Calculated properties

Calculations on trigonal AuCu2In (P3m1) with r²SCAN (remark: doubtful) yield an average vF of 9.068 10⁵ m/s.

With LDA, we obtain for alpha-titanium (P6_3/mmc) an average vF of 2.685 10⁵ m/s.

Calculations on NiAs-type nickel(II) sulfide (uniaxially strained by -1.6% along [1-100]) with LDA (remark: doubtful) yield an average vF of 3.514 10⁵ m/s.

With GGA-PBEsol, we obtain for SiPt (Pmma) (remark: doubtful) an average vF of 6.320 10⁵ m/s.

Calculations on B2 IrAl (Pm-3m) (at a pressure of 5 GPa) with MS2 yield an average vF of 4.948 10⁵ m/s.

With LDA, we obtain for tetragonal NiAgIr2 (P4/mmm) (at the lattice parameters of NiAgCu2) (remark: doubtful) an average vF of 3.538 10⁵ m/s.

With GGA-PBEsol, we obtain for cubic rhenium trioxide (-3% biaxial strain parallel to (111), zero out-of-plane strain) an average vF of 9.351 10⁵ m/s, a direction-averaged ωp of 6.146 eV, an ωp (basal plane) of 6.095 eV, an ωp ∥ c of 6.247 eV, an orientationally averaged ρλ figure of merit of 12.37 10⁻¹⁶ Ω m² and a resistivity–mean free path product in the basal plane of 12.51 10⁻¹⁶ Ω m². Experiment gives ReO3 (Pm-3m) a plasma energy of 5.5 eV (by Drude analysis of optical data, on a bulk sample). Experiment gives unstrained ReO3 (Pm-3m) a plasma energy of 5.5 eV.

Calculations on tetragonal Ta2WIr (P4/mmm) with LDA (remark: doubtful) yield an average vF of 4.468 10⁵ m/s.

With revPBE, we obtain for cubic LaIn3 (Pm-3m) (uniaxially strained by +1.5% along [110]) (remark: doubtful) an average vF of 5.718 10⁵ m/s.

With r²SCAN, we obtain for tetragonal NbRuPtTi (P4mm) an average vF of 3.782 10⁵ m/s.

With GGA-PBEsol, we obtain for tetragonal InGaP2 (P4/mmm) (remark: doubtful) an average vF of 6.674 10⁵ m/s.

With GGA-PBE, we obtain for hcp Mg (P63/mmc) (remark: doubtful) an average vF of 9.210 10⁵ m/s.

Calculations on tetragonal Ru3Ag (P4/mmm) with r²SCAN+SOC (remark: doubtful) yield an average vF of 3.812 10⁵ m/s.

Calculations on cubic LiIn (Pm-3m) with r²SCAN (remark: doubtful) yield an average vF of 12.95 10⁵ m/s.

With LDA, we obtain for auricupride (AuCu3) (at a pressure of 8 GPa) (remark: doubtful) an average vF of 8.454 10⁵ m/s.

With r²SCAN, we obtain for L12 LaPd3 (-3.6% biaxial strain parallel to (001), zero out-of-plane strain) an average vF of 8.141 10⁵ m/s, a direction-averaged ωp of 4.784 eV, an ωp (basal plane) of 4.751 eV, an ωp ∥ c of 4.848 eV, an orientationally averaged ρλ figure of merit of 18.35 10⁻¹⁶ Ω m² and a resistivity–mean free path product in the basal plane of 18.61 10⁻¹⁶ Ω m².

With GGA-PBEsol, we obtain for cubic CoTi2 (Fm-3m) (remark: doubtful) an average vF of 2.817 10⁵ m/s.

Calculations on silver with r²SCAN yield an average vF of 14.67 10⁵ m/s, a direction-averaged ωp of 9.331 eV and an orientationally averaged ρλ figure of merit of 8.508 10⁻¹⁶ Ω m². When it is measured, the plasma energy is 9.17 eV (Drude fit to measured dielectric function).

With GGA-PBEsol, we obtain for B2 ScPt (Pm-3m) (remark: doubtful) an average vF of 6.941 10⁵ m/s.

With GGA-PBEsol, we obtain for trigonal AuAg2Sn (P3m1) (remark: doubtful) an average vF of 11.74 10⁵ m/s.

Calculations on cubic RbIn (Fd-3m) with LDA (VWN) yield an average vF of 4.316 10⁵ m/s.

Calculations on NbMo (Pm-3m) with optB88-vdW (remark: doubtful) yield an average vF of 8.340 10⁵ m/s.

With GGA-PBE, we obtain for AuCu3-type YIn3 (at the lattice parameters of YSn3) an average vF of 6.824 10⁵ m/s.

With LDA, we obtain for ZrHfN2 (P-6m2) (remark: doubtful) an average vF of 4.869 10⁵ m/s.